| compound | symmetry | case | expt. | theory | remark | result |
|---|---|---|---|---|---|---|
| CoNiCu2 intermetallic | Pmmm | (110) facet, 8.1 Å film | - | DFT (PBEsol) | - | calculated band gap 0.00 eV |
| Mg3PAs | Pm | - | - | DFT (PBEsol) | - | cell length a 4.229 Å; b 4.334 Å; c 6.202 Å |
| ZrWSi | P31m | - | - | DFT (r2SCAN) | - | mean density of states in a window of roughly ±0.4 eV centred on E_F 0.792 states/eV per atom |
| hafnium germanide (Hf2Ge) | I4/mcm | (101) facet, 10.3 Å film | bulk Hf2Ge (I4/mcm): band gap 0 eV (metallic, no gap) | DFT (PBEsol) | - | calculated band gap 0.00 eV |
| HfZrTiN3 | P3m1 | neutral Ti vacancy, 24-atom cell | - | DFT (PBE) | - | mean outward relaxation of the nearest neighbours around the defect 0.093 Å; largest atomic shift in the host crystal 0.100 Å |
| hafnium zirconium oxide (HfZrO4) | Pc | neutral Zr antisite on the Hf site (Zr_Hf), 24-atom cell | - | DFT (PBEsol) | - | mean outward relaxation of the nearest neighbours around the defect 0.009 Å; largest atomic shift in the host crystal 0.012 Å |
| lithium aluminum hydride (LiAlH4) | P-43m | (110) facet, 8.5 Å film | - | hybrid DFT (HSE06) | - | CBM depth below vacuum 2.59 eV |
| ullmannite (NiSbS) | - | Cl-on-S substitution (Cl_S), 1 in 8 | - | DFT (PBEsol) | - | cell length a 5.881 Å; avg. dopant–NN distance (4 neighbors) 2.506 Å; volume change per atom 1.240 % |
| Pb2TeSe | Pmc2_1 | (110) facet, 9.6 Å film | bulk PbSe0.5Te0.5 (alloy, Fm-3m): band gap 0.3 eV (300 K, optical gap) | DFT (PBEsol) | - | calculated minimum vertical band gap 0.371 eV |
| titanium silicide (TiSi) | - | (010)-oriented film, about 8 Å thick | - | DFT (r2SCAN) | - | work function 3.55 eV |
| TiCuAl intermetallic | P3m1 | neutral vacancy on the Ti sublattice (V_Ti), 27-atom cell | - | DFT (LDA) | doubtful: the moment doesn't fit the electron count, so bands are partly filled on this k-mesh | calculated E_LUMO − E_HOMO 0.000 eV |
| Ge4S2SeTe | Pm | two-dimensional structure, 1 layer | - | rev-vdW-DF2 | - | cleavage energy E_cl 0.49 J/m² |
| molybdenum tungsten sulfide (MoW3S8) | Imm2 | neutral vacancy on the S sublattice (V_S) (site 3 of 4), 24-atom cell | Mo0.25W0.75S2 (alloy, P63/mmc): optical gap 1.9 eV (1 layer, reflectance contrast at room temperature) | HSE06@PBE | - | calculated maximum gap around the Fermi energy 0.781 eV; calculated E_LUMO − E_HOMO 0.781 eV |
| HfWNi4 intermetallic | C2/m | - | - | DFT (PBEsol) | - | cell length a 8.402 Å; b 3.122 Å; c 6.360 Å; ρ 12.82 g/cc; mean nearest-neighbor separation 2.506 Å; angle between the a and c axes of the conventional cell 112.0 degrees |
| gold antimonide (Au5Sb) | R32 | - | - | DFT (PBEsol) | - | cell length a 5.194 Å; c 13.97 Å |
| TlAlPAs | P3m1 | (11-20) facet, 12.3 Å film | - | WC | doubtful: it includes the strain energy of another functional's geometry | surface energy 0.38 J/m² |
| CoAl2 | P2/m | (001) surface, 19.0 Å film | - | RPBE | - | mean density of states in a window of roughly ±0.2 eV centred on E_F 0.597 states/eV per atom |
| hafnium zirconium carbide (HfZrC2) | P-6m2 | (11-20) facet, 8.3 Å film | - | DFT (r2SCAN) | - | surface energy 3.48 J/m² |
| HInO2 | Pmn2_1 | (100) facet, 16.7 Å film | - | DFT (PBE) | - | CBM depth below vacuum 4.88 eV |
| Al | Fm-3m | - | volume 16.41 Å³/atom (diffraction) | PW91 | - | cell volume per atom 16.6 Å^3/atom |
| AlBN2 | P3m1 | (11-20) facet, 8.6 Å film | - | DFT (r2SCAN) | doubtful: it includes the strain energy of another functional's geometry | surface energy 1.10 J/m² |
| TaNb3V2N6 | P3m1 | - | - | MACE-MPA-0 (machine-learned potential) | - | ΔH_f -1.00 eV/atom |
| MgZnO2 | R-3m | (11-20) surface, 4.5 Å film | - | DFT (PBEsol) | - | mean nearest-neighbor separation 2.009 Å; z_max − z_min of the slab's atomic positions 2.927 Å; min. internuclear distance 1.990 Å |
| α-PbO2-type GeO2 | Pbcn | (100) surface, 4.4 Å film | - | revPBE | - | CBM depth below vacuum 5.74 eV |